DFT results

| compound | space group | system | measured | method | remark | calculated band gap Eg [eV] |
|---|---|---|---|---|---|---|
| ordered Ga0.25Al0.75N | No. 160 | pressure: 4 GPa | Ga0.25Al0.75N (alloy, P63mc): band gap = 5.2 eV (film, doped, 295 K, photoluminescence) | N12-SX | - | 4.11 |
| Ti2N | P-3m1 | +2.4% shear strain between [11-20] and [1-100] | - | HSE06 | - | 0.00 |
| BeZnSe2 | R3m | +3% uniaxial strain along [0001], other dimensions held | - | LC-ωPBE | - | 7.86 |
| InGaAs2O8 | No. 71 | - | - | TASK | - | 1.90 |
| CaLaCdCu | No. 216 | - | - | HSE06 | - | 0.00 |
| zinc metastannate | No. 12 | - | ZnSnO3 (R-3): optical gap = 3.7 eV (at an unstated temperature, by optical absorption) | mBJ | - | 2.58 |
| HgO2 | Pa-3 | at 15 GPa | - | N12-SX | - | 1.35 |
| Mg2Zr2Cd | I4/mmm | on the lattice of Mg2Zr2Zn | - | PBEsol | - | 0.00 |
| GaAlO3 | No. 31 | - | GaAlO3 (alloy, R-3c): band gap = 6.45 eV (film, XPS energy-loss onset) | DD-PBE0 | - | 6.43 |
| YCuOTe | P4/nmm | - | - | B1WC | - | 2.23 |
| SrBiPO6 | No. 149 | at the lattice parameters of BaBiPO6 | - | AM05 | - | 1.48 |
| GeSi4 | Imm2 | - | Si0.8Ge0.2 (alloy, amorphous): optical gap = 1.62 eV (film, hydrogenated (a-Si1-xGex:H), glow discharge) | HLE16 | - | 1.35 |
| ZrSe | No. 187 | at the lattice parameters of ZrTe | - | HSE06 | - | 0.00 |
| CaMg2NBi | P4/mmm | on the lattice of CaMg2NSb | - | r2SCAN+D3(BJ) | - | 0.16 |
| discandium carbide | No. 141 | - | - | HSE12s | doubtful | 0.32 |
| BaMnSO | No. 11 | (010) in-plane biaxial strain of +2% | - | N12-SX | - | 2.78 |
| antimony tribromide | No. 2 | pressure: 3 GPa | - | TPSSh | - | 2.57 |
| ordered In0.5Ga0.5N | No. 156 | uniaxial strain ∥ [0001]: -1% | In0.5Ga0.5N (alloy, wurtzite, P63mc): band gap = 1.75 eV (film, 295 K, optical absorption) | r2SCANh | - | 1.42 |
| Rb2BeO2 | No. 139 | - | - | r2SCAN | - | 3.21 |
| ordered Mg0.25Zn0.75O | No. 156 | - | Mg0.25Zn0.75O (alloy, wurtzite, P63mc): band gap = 3.8 eV (film, 300 K, optical absorption) | PBE0 | - | 3.62 |
| Hf2MoCN2 | No. 44 | - | - | PBEsol+DMFT | - | 0.00 |
| lanthanum oxyselenide | No. 139 | (001) in-plane biaxial strain of -0.5% | - | r2SCAN | - | 2.98 |
| NaIrTe2 | No. 194 | - | - | PBEsol | - | 0.37 |
| K3ClBr2 | P-3m1 | - | - | DD-RSH-CAM | - | 7.96 |